Within DFT-PBE, MgCd2CuO4 (magnesium cadmium copper oxide) in Amm2, orthorhombic is found to have a largest spin moment on one atom of 0.588 μB.

Within PET-MAD-S 1.6 (machine-learned potential), CsRb3Se6 (cesium rubidium selenide) in Cm, monoclinic is found to have a formation energy of -0.98 eV/atom.

NbMoSe3Te in P3m1 (+0.8% biaxial strain in the (0001) plane) was studied in DFT (LDA), where its density of states within about 0.2 eV of the Fermi level equals 0.625 states/eV per atom, its energy relative to the unstrained cell equals 1.394 meV/atom and its mean in-plane stress, positive in tension equals 1.455 GPa.

Within RPBE, intermetallic V2RuFe in P4/mmm, tetragonal is found to have a volume of 13.3 Å³/atom.

Within DFT (LDA), BaCaSn2O6 in P4/mmm (-2.4% biaxial strain in the (001) plane) is found to have a calculated smallest direct gap of 2.820 eV.

Cr3Fe3Ge2 (chromium iron germanide) in Amm2, orthorhombic was studied in SevenNet-l3i5 (machine-learned potential), where its lowest optical phonon at the zone centre (negative if imaginary) equals 55.71 cm⁻¹.

Within DFT-PBEsol, ZrMoO5 (zirconium molybdenum oxide) in I4mm, tetragonal (remark: doubtful) is found to have a hole mass (harmonic mean over directions) of 1.517 m_e.

Within PBE+D3(BJ), Ga4Al4P7As in P3m1, trigonal is found to have a hole mass (harmonic mean over directions) of 0.293 m_e.

Within DFT (r2SCAN), Heusler MnCo2Sb in Fm-3m, cubic is found to have a mean Fermi velocity of 8.236 10⁵ m/s, a shear modulus (Hill average) of 88.74 GPa, a Young's modulus (Hill average) of 228.9 GPa, an elastic constant C11 of 263.9 GPa, an elastic constant C12 of 140.6 GPa and an elastic constant C44 of 113.3 GPa.

Within optB88-vdW, Y2PbTiO6 (yttrium lead titanium oxide) in R32, rhombohedral is found to have a mean electron effective mass of 2.32 m_e.

Within LAK, MoVS4 (molybdenum vanadium sulfide) in P-3m1, trigonal (-1% uniaxial strain along [1-100]) is found to have a density of states within about 0.4 eV of the Fermi level of 0.130 states/eV per atom, a spin polarisation near the Fermi level of -34.67 % and a largest spin moment on one atom of 0.973 μB.

When AlNb2 (P42/mnm) is measured, the density is 6.895 g/cm³ (X-ray). Within DFT-PBEsol, AlNb2 in P63/mmc is found to have a density of 7.007 g/cm³, a mean distance to the nearest neighbour of 2.688 Å, a lattice constant a of 4.635 Å, a lattice constant c of 5.422 Å and a mean distance from the Al site to its 11 nearest neighbours of 2.859 Å.

Within rev-vdW-DF2, Ge2SSe in R-3m, rhombohedral is found to have a shear modulus (Hill average) of 46.93 GPa, a Young's modulus (Hill average) of 112.8 GPa, an energy relative to the Amm2 structure of -14.10 meV/atom, a Poisson's ratio (Hill average) of 0.202, a longitudinal speed of sound in a polycrystal of 4.987 km/s and a transverse speed of sound in a polycrystal of 3.049 km/s.

Mg3CdO4 (magnesium cadmium oxide) in Cm, monoclinic was studied in DFT (r2SCAN), where its mean electron effective mass equals 0.33 m_e.

RbAsF6 in R-3, rhombohedral was studied in DFT (LDA), where its volume equals 13.2 Å³/atom.

Within optB88-vdW, skutterudite LaRu4P12 (-1% biaxial strain in the (001) plane) is found to have a density of states within about 0.4 eV of the Fermi level of 0.183 states/eV per atom, an energy relative to the unstrained cell of 3.243 meV/atom and a mean in-plane stress, positive in tension of -3.345 GPa.

Within DFT-PBEsol, HgZnSTe in P3m1, trigonal (at 3 GPa) is found to have a lowest optical phonon at the zone centre (negative if imaginary) of -26.67 cm⁻¹.

Experiment gives Bi4Se3 (R-3m) a = 4.27, c = 39.9 Å (single crystal). laitakarite (Bi4Se3) in R-3m was studied in rev-vdW-DF2, where its lattice constant a equals 4.302 Å, its lattice constant c equals 40.20 Å, its density equals 8.293 g/cm³ and its mean distance to the nearest neighbour equals 2.977 Å.

Sn2Si3Ge5 in I-4m2 (+1.5% biaxial strain in the (100) plane) was studied in DFT-PBEsol, where its volume equals 24.4 Å³/atom.

Within DFT-PBE, TaNb3Sb4 in Pmm2 (remark: without LO-TO splitting) is found to have a highest zone-center phonon frequency of 229 cm-1.

TlInBi2 in P4/mmm was studied in PET-MAD-S 1.6 (machine-learned potential), where its formation energy equals 0.06 eV/atom.

CaMgCl4 (calcium magnesium chloride) in C2/m, monoclinic (-1% uniaxial strain along [010]) was studied in PBE+D3(BJ), where its volume equals 24.7 Å³/atom.

Sr2ZrTiO6 (strontium zirconium titanium oxide) in Pmm2, orthorhombic was studied in DFT (r2SCAN), where its calculated smallest direct gap equals 3.295 eV.

Within DFT-PBE, CdMgSSe in P3m1 (-0.75% biaxial strain in the (0001) plane) is found to have a strain normal to the (0001) plane of 0.655 %.

Measurements on unstrained PbSnO3 (Fd-3m) find a band gap of 2.8 eV (powder, UV-vis diffuse reflectance). PbSnO3 (lead tin oxide) in Pm-3m, cubic (on the lattice of PbTiO3) was studied in MS2, where its calculated band gap equals 3.01 eV.

Within PET-OMAD-S (machine-learned potential), TlAlSb2 (thallium aluminum antimonide) in P-4m2, tetragonal (+4.5% shear strain between [100] and [001]) is found to have an energy relative to the unstrained cell of 5.112 meV/atom and a shear stress of 1.095 GPa.

Within PBE+D3(BJ), In3GaSe3S in P3m1 (+3% biaxial strain in the (0001) plane, other dimensions held) is found to have an energy relative to the unstrained cell of 12.51 meV/atom and a mean in-plane stress, positive in tension of 2.494 GPa.

Within DFT-PBE, GeSi3O8 in Cmmm, orthorhombic is found to have a hole mass (harmonic mean over directions) of 1.299 m_e.

zinc-blende InAs in F-43m (-2% biaxial strain in the (001) plane) was studied in revPBE+D3(BJ) (remark: doubtful: the smearing may have much effect on the result), where its lowest optical phonon at the zone centre (negative if imaginary) equals 220.6 cm⁻¹.

HfZrTi2O8 (hafnium zirconium titanium oxide) in C222, orthorhombic (-1.5% uniaxial strain along [010]) was studied in DFT-PBE, where its calculated smallest direct gap equals 2.155 eV.

Within DFT-PBEsol, ZrC (zirconium carbide) in P63mc, hexagonal (on the lattice of SnC) is found to have a calculated smallest direct gap of 0.802 eV.

SrCaScGeO6 in F-43m was studied in DFT-PBEsol, where its formation energy equals -2.66 eV/atom.